Crystal & Space group & Method & Volume [Å³/atom] & experiment \\
\hline
CrLuF$_6$ & R-3 & r²SCAN+U & 10.4 & - \\
InTlCs$_2$F$_6$ & Fm-3m & hybrid DFT (HSE06) & 21.8 & - \\
VBaO$_3$F & Pnma & r²SCANh & 16.8 & - \\
AlCu$_2$LiP$_2$ & P-4m2 & DFT (r2SCAN) & 14.5 & - \\
NaBaP & P-62m & r²SCANh & 28.5 & volume = 28.37 Å³/atom (diffraction) \\
ThGeO4 & P-43m & DFT (r2SCAN) & 15.5 & ThGeO4 (I41/amd): volume = 14.24 Å³/atom (diffraction) \\
Be$_3$Pd$_2$Ni & P4/mmm & DFT (r2SCAN) & 10.3 & - \\
BiP & Cmc21 & DFT (LDA) & 24.5 & - \\
Pb$_3$O$_4$H$_2$ & C2/c & r²SCAN+rVV10 & 15.2 & - \\
GaInPS & P-3m1 & r²SCAN+rVV10 & 23.4 & - \\
Ir$_7$Rh$_2$C & P-3m1 & DFT (r2SCAN) & 13.3 & - \\
SnCa$_3$Se$_4$ & P4/mmm & r²SCAN+rVV10 & 26.2 & - \\